First-principles data

formula & symmetry & case & theory & remark & calculated band gap [eV] & measured \\
\hline
Sn₂PtS₃Se₃ & Cm & 2D form, 1L & optB86b-vdW & - & 1.0 & - \\
IrPtGeSi & Pmc2₁ & (010) surface plane, 18.2 Å thick film & r²SCAN+SOC & - & 0.0 & - \\
AgCu intermetallic & R3̄m & - & GGA-PBEsol & - & 0.0 & - \\
sinoite (disilicon dinitride oxide) & - & (010) surface plane, 8.3 Å thick film & HSE06@PBE & - & 4.5 & - \\
niobium monocarbide & - & (001) thin film, thickness of about 9 Å, with substitution of the outermost Nb by Mo & PW91 & - & 0.0 & - \\
PdCoO₂ delafossite & - & (112̄0) surface plane, 7.2 Å thick film & GGA-PBEsol & - & 0.0 & bulk PdCoO2 (delafossite, R-3m): band gap = 0 eV (metallic, no gap) \\
TaPO₅ & C2/c & - & r²SCAN+rVV10 & - & 4.1 & - \\
ScCu₃ intermetallic & I4/mmm & - & LDA & - & 0.0 & - \\
Cs2CaHgF6 & Fm-3m & - & HSE06@PBE & - & 5.3 & - \\
thortveitite-type Mg2As2O7 & C2/m & - & HSE06@PBE & - & 5.3 & - \\
cesium potassium fluoride CsKF₂ & P4/mmm & - & PBE0 & - & 7.6 & - \\
NbMoReS6 & Cm & sheet, 2 layers & PBE0 & - & 1.9 & - \\
scandium indium nitride ScInN₂ & P4/mmm & - & GGA-PBE & - & 0.4 & - \\
WSSe & R3m & 2D form, 1L & SCAN & - & 1.9 & WSSe (R3m): optical gap = 1.77 eV (film, 1 layer, 295 K, micro-photoluminescence peak) \\
GeBiSbTeSe₃ & - & 2D form & HSE06@PBE & - & 1.4 & - \\
HfZrO4 & - & (010) film, about 7 Å thick ({100} on the underlying tetragonal axes), with Se for the outermost O & HSE & doubtful: the step to a band edge, which was taken from another method's bands, may not hold here & 0.5 & - \\
ditantalum boride & I4/mcm & - & r²SCAN & - & 0.0 & band gap = 0 eV (C16 (Al2Cu type), a metal, no gap) \\
Zn2STe & P3m1 & (11-20) surface, 4.0 Å film & HSE & - & 3.9 & bulk ZnS0.5Te0.5 (alloy): band gap = 2.36 eV \\
silicon nitride & - & (0001) thin film, thickness of about 7 Å, with substitution of the outermost N by Sb & HSE06@PBE & - & 2.3 & - \\
PbSiGe₂ & Cm & (010) surface plane, 8.4 Å thick film & GGA-PBE & - & 0.0 & - \\
gallium(III) phosphide & - & (101̄0) thin film, around 10 Å in thickness & GGA-PBE & - & 1.4 & - \\
Ga₄Te₂SeS & Cm & 2D form, 1L & LDA & - & 1.5 & - \\
SiSn & Pmma & - & rSCAN & - & 0.0 & - \\
indium gallium nitride InGaN₂ & R3m & - & GGA-PBE & - & 0.3 & In0.5Ga0.5N (alloy, wurtzite, P63mc): band gap = 1.75 eV (film, 295 K, optical absorption) \\